monoclinic Fe6InGa3Al2 (space group #8); DFT (PBEsol); DOS within ~0.4 eV of EF: 1.047 states/eV per atom; near-EF spin polarization: -63.86 %; highest spin moment of any atom: 1.795 μB
CoNi12Au3 (space group P4/mmm); r2SCAN+rVV10; DOS within ~0.4 eV of EF: 1.157 states/eV per atom; near-EF spin polarization: -73.41 %; highest spin moment of any atom: 2.119 μB
Hf8Ni4As3P (space group Cm), -0.75% biaxial strain in the (001) plane; r2SCAN meta-GGA; DOS within ~0.4 eV of EF: 0.565 states/eV per atom; strain energy per atom: 1.750 meV per atom; half-trace of the in-plane stress tensor (compression negative): -2.354 GPa
orthorhombic Ca8Pd5AuZn2 (space group #42), Fmm2-ordered, unlike-pair fraction 33%; r2SCAN meta-GGA; DOS within ~0.4 eV of EF: 0.418 states/eV per atom
RbLi2CrO4 (space group I-42m), spins ferromagnetic; DFT (PBEsol); DOS within ~0.4 eV of EF: 0.303 states/eV per atom; near-EF spin polarization: 95.38 %; highest spin moment of any atom: 0.738 μB
trigonal Pt2PdSe6 (space group #162), P-31m-ordered, unlike-pair fraction 33%; optB88-vdW; DOS within ~0.4 eV of EF: 0.319 states/eV per atom
Zr3RuZn2 (space group P4/mmm); DFT (PBEsol) (remark: doubtful: the average over energy may be far from the value at the Fermi level itself, and can even change the other way); DOS within ~0.4 eV of EF: 0.545 states/eV per atom
orthorhombic TiIrGe (space group #62); DFT-LDA; DOS within ~0.4 eV of EF: 0.672 states/eV per atom
tetragonal La2IrO5 (space group #87), at 5 GPa; r2SCAN meta-GGA; DOS within ~0.4 eV of EF: 0.575 states/eV per atom
monoclinic ordered Ta0.5Nb0.5C (space group #8); r2SCAN meta-GGA; DOS within ~0.4 eV of EF: 0.322 states/eV per atom
Sr3MnN3 (space group P63/m), +1% biaxial strain in the (0001) plane; MS-PBEl; DOS within ~0.4 eV of EF: 0.398 states/eV per atom; highest spin moment of any atom: 1.288 μB
monoclinic Au2AgPd7Sn2 (space group #8); HSE03+SOC; DOS within ~0.4 eV of EF: 0.327 states/eV per atom
RuIr2Co (space group Pmmm), spins up-up-down; PBEsol+SOC; DOS within ~0.4 eV of EF: 1.187 states/eV per atom; highest spin moment of any atom: 0.019 μB
tetragonal ZrMnPt2 (space group #119), 120° spin-spiral state; DFT-LDA; DOS within ~0.4 eV of EF: 0.674 states/eV per atom; highest spin moment of any atom: 3.111 μB; E − E(FM start): 77.36 meV per Mn atom
monoclinic C4H9P7 (space group #11); r2SCAN+D3(BJ); DOS within ~0.4 eV of EF: 0.079 states/eV per atom
Au9InSn2 (space group P-6m2), +3% biaxial strain in the (0001) plane; TPSS; DOS within ~0.4 eV of EF: 0.357 states/eV per atom
orthorhombic Fr9Bi2Sb (space group #71), -1.5% isotropic strain within the (010) plane; DFT (PBEsol); DOS within ~0.4 eV of EF: 0.552 states/eV per atom; strain energy per atom: 0.454 meV per atom; half-trace of the in-plane stress tensor (compression negative): -0.096 GPa
tetragonal diiron silicide (Fe2Si) (space group #123), spin-unpolarized; DFT (PBEsol); DOS within ~0.4 eV of EF: 1.179 states/eV per atom; E − EFM (reference started ferromagnetic): 117.4 meV per Fe atom
orthorhombic AgMnTiS4 (space group #74), (001) plane strained biaxially by +3%, remaining dimensions unchanged; r2SCAN meta-GGA; DOS within ~0.4 eV of EF: 0.274 states/eV per atom; highest spin moment of any atom: 3.926 μB; strain energy per atom: 17.45 meV per atom; half-trace of the in-plane stress tensor (compression negative): 4.472 GPa
monoclinic Pt3TiTeSe7 (space group #8), +0.8% isotropic strain within the (001) plane; rev-vdW-DF2; DOS within ~0.4 eV of EF: 0.306 states/eV per atom; strain energy per atom: 0.568 meV per atom; half-trace of the in-plane stress tensor (compression negative): 0.579 GPa
pyrochlore yttrium ruthenate, ε_[001] = -1%, uniaxial; r2SCAN meta-GGA; DOS within ~0.4 eV of EF: 0.240 states/eV per atom; near-EF spin polarization: -94.10 %; highest spin moment of any atom: 1.603 μB; strain energy per atom: 1.029 meV per atom; longitudinal stress in uniaxial tension (+) or compression (−): -2.522 GPa [observed: unstrained Y2Ru2O7 (cubic pyrochlore, Fd-3m): ordered moment = 1.36 μB (for Ru, neutron powder diffraction)]
Ir2AuCu21 (space group P2/m); DFT (PBEsol); DOS within ~0.4 eV of EF: 0.461 states/eV per atom
tetragonal CoIn3 (space group #136), -1.6% isotropic strain within the (100) plane; DFT-LDA; DOS within ~0.4 eV of EF: 0.451 states/eV per atom
orthorhombic La2NiSb (space group #62); optB88-vdW; DOS within ~0.4 eV of EF: 0.811 states/eV per atom
W2TiMoTe8 (space group P3m1), -0.8% uniaxial strain along [1-100]; DFT-LDA; DOS within ~0.4 eV of EF: 0.303 states/eV per atom
trigonal MoWZr2S8 (space group #156); r2SCAN+D3(BJ); DOS within ~0.4 eV of EF: 0.226 states/eV per atom
Fe2Ga2S5 (space group P63/mmc); rev-vdW-DF2; DOS within ~0.4 eV of EF: 0.421 states/eV per atom
tetragonal LaVNO (space group #123); DFT (PBEsol); DOS within ~0.4 eV of EF: 0.584 states/eV per atom; highest spin moment of any atom: 2.272 μB
MnFe8Ni3 (space group Pmmm), on the lattice of MnFe8Pd3; WC; DOS within ~0.4 eV of EF: 1.031 states/eV per atom; near-EF spin polarization: -46.31 %; highest spin moment of any atom: 3.199 μB
trigonal Mo2Ta2S5Te3 (space group #156); DFT (PBEsol) (remark: doubtful); DOS within ~0.4 eV of EF: 0.449 states/eV per atom
monoclinic Y7In2Se3 (space group #12); DFT-LDA; DOS within ~0.4 eV of EF: 0.889 states/eV per atom
orthorhombic RhSn2 (space group #64), [100] axis strained by +2%, remaining dimensions unchanged; HSE06 hybrid DFT (remark: doubtful: the average over energy may be far from the value at the Fermi level itself, and can even change the other way); DOS within ~0.4 eV of EF: 0.292 states/eV per atom